First-principles data

[r²SCAN] CdSiCTe(11-20) slab (R3m), 3.9-Å-thick slab: E_surf = 0.41 J m-2
[r²SCAN] ordered NaMgSb0.75P0.25 (Cm): calculated density = 2.668 g/cm^3, mean NN distance = 2.804 angstrom, a = 21.07 angstrom, lattice constant b = 4.642 angstrom, c = 8.037 angstrom, ∠(a, c) of the conventional cell = 112.0 deg
[LDA (VWN)] LiTa2S4 (P-3m1), sheet, 1 layer: N(E) within ~0.2 eV of EF = 0.367 states/eV per atom
[optB88-vdW] ordered Ga0.5Al0.5 (Aem2), In at the Ga position (InGa), 1 of 16 replaced: N(E) within ~0.4 eV of EF = 0.213 states/eV per atom
[PW91] LiMgPdSn-type VFeCoSi, neutral Co on the vanadium site (Co_V), 32-atom simulation cell: N(E) within ~0.4 eV of EF = 0.687 states/eV per atom, spin polarization P close to the Fermi level = 39.83 %, net spin magnetization integrated over the cell = 15.9 μ_B, largest atomic spin magnetic moment = 1.295 μ_B
[GW (G0W0 from PBEsol)] ordered Al0.5Ga0.5P0.75As0.25 (Amm2): calculated bandgap = 1.92 eV
[LDA] C16 Al2Cu(101) slab, 11.3-Å-thick slab (remark: doubtful: it includes the strain energy of another functional's geometry): E_surf = 1.39 J m-2
[PBE+D3(BJ)] Sn3S2Se3Te (Cm), atomically thin sheet, thickness of 2 layers: calculated bandgap = 0.00 eV
[r²SCAN] CsCl-type LaZn(110) slab, 5.3-Å-thick slab (remark: doubtful: it includes the strain energy of another functional's geometry): E_surf = 0.89 J m-2
[PBE] ordered Ge0.75Si0.25O2 (P2/m), In at the Si position (InSi), 1 of 4 replaced: a = 4.477 angstrom, lattice constant b = 2.893 angstrom, c = 8.937 angstrom, avg. dopant–NN distance (6 neighbors) = 2.104 angstrom, ΔV/V (per-atom volumes) = 3.656 %
[PBE] θ-Al2O3 (C2/m): a = 11.97 angstrom, lattice constant b = 2.950 angstrom, c = 5.689 angstrom, calculated density = 3.475 g/cm^3, mean NN distance = 1.810 angstrom, ∠(a, c) of the conventional cell = 104.0 deg [experiment: a = 11.795, b = 2.91, c = 5.621 Å (powder, diffraction structure refinement, on the paper's own axes), density = 3.56 g/cm³ (θ, 293 K)]
[PBE] LiSi2N3, (110)-oriented film, approximately 9 Å thick, indexed in the ordered unit cell, with Cu on the outermost Li sites: electron affinity (EA) = 2.71 eV
[PBEsol] HfNb5N6 (P-6m2): c33 = 650.6 GPa, c44 = 191.1 GPa, Hill-averaged Poisson ratio = 0.249
[PBE] rock-salt strontium sulphide (Fm-3m): a = 6.060 angstrom, calculated density = 3.572 g/cm^3, mean NN distance = 3.030 angstrom, shortest interatomic distance = 3.030 angstrom [experiment: a = 6.019 Å, density = 3.643 g/cm³]
[LDA] chromium orthoniobate (I-4m2) (remark: doubtful: it includes the strain energy of another functional's geometry): formation energy per atom = -2.63 eV per atom
[PET-OMAD-S (machine-learned potential)] Nb2WCN2 (P3m1): Hill-averaged shear modulus GH = 202.8 GPa, Young's modulus (Voigt–Reuss–Hill average) = 502.1 GPa, c11 = 557.0 GPa, c12 = 184.2 GPa, c13 = 171.4 GPa, c33 = 717.7 GPa
[r²SCAN] body-centered cubic elemental rubidium: a = 5.745 angstrom [experiment: a = 5.59 Å (12 K)]
[PBE+D3(BJ)] ordered Sb2Se1.5Te1.5 (Pmn21): a = 4.114 angstrom, lattice constant b = 12.10 angstrom, c = 11.58 angstrom, calculated density = 6.374 g/cm^3, mean NN distance = 2.787 angstrom, mean interlayer spacing ⟨d⟩ = 12.10 angstrom
[HSE06@PBE] indium(II) sulfide, atomically thin sheet: valence band maximum below the vacuum level = 6.93 eV
[HSE06@PBE] CdZn3O4 (P3m1), (11-20) surface, 6.6 Å film: electron affinity (EA) = 4.68 eV
[LDA] ordered Al0.5Ga0.5As(11-20) slab (P3m1), 16.0-Å-thick slab: electron affinity (EA) = 4.28 eV
[PBE] Ga3SbAs2(11-20) slab (P3m1), 4.2-Å-thick slab: valence band maximum below the vacuum level = 5.11 eV
[PBE] Li8HfO6 (R-3): V/N = 9.0 Å³/atom
[PBE] ordered Hf0.75Zr0.25S2 (C2/m), neutral S vacancy (VS) (site 4 of 4), 24-atom simulation cell (remark: doubtful: the moment doesn't fit the electron count, so bands are partly filled on this k-mesh): net spin magnetization integrated over the cell = 1.762 μ_B, largest atomic spin magnetic moment = 0.571 μ_B
[r2SCAN+D4] cadmium(II) chloride (R-3m), atomically thin sheet, thickness of 4 layers: cleavage energy = 0.16 J m-2
[PBE+D3(BJ)] lithium gallium oxide(110) slab (P4/mmm), 4.2-Å-thick slab: valence band maximum below the vacuum level = 5.88 eV
[PBE+D3(BJ)] BiSbSe2Te (R-3m), sheet, 1 layer: electron affinity (EA) = 4.66 eV
[PBEsol] TiW (Cmmm) (remark: doubtful: it includes the strain energy of another functional's geometry): formation energy per atom = -0.01 eV per atom
[PBEsol] gamma titanium monoaluminide, W at the Ti position (WTi), 1 of 16 replaced: N(E) within ~0.4 eV of EF = 0.832 states/eV per atom
[HSE06@PBE] MgSn5O6 (Pm), atomically thin sheet, 1-layer-thick film: calculated bandgap = 3.59 eV
[PET-OMat-S+D3(BJ) (machine-learned potential)] ordered W0.5Mo0.5S1.5Se0.5 (P3m1), neutral Se on the Mo site (SeMo), vs. pure elements, 24 atoms/cell: E_form = 5.32 eV
[PET-MAD-S 1.6 (machine-learned potential)] NaBi3 (P63/mmc): V/N = 30.0 Å³/atom